First-principles data

Crystal  Symmetry  Theory  Result  lab value
rhombohedral Bi2Te3  R-3m  vdW-DF-cx  average volume per atom 34 A^3/atom  volume = 33.87 Å³/atom (diffraction)
Sr3SbBr3  Pm-3m  r2SCAN  computed electronic band gap 1.9 eV  -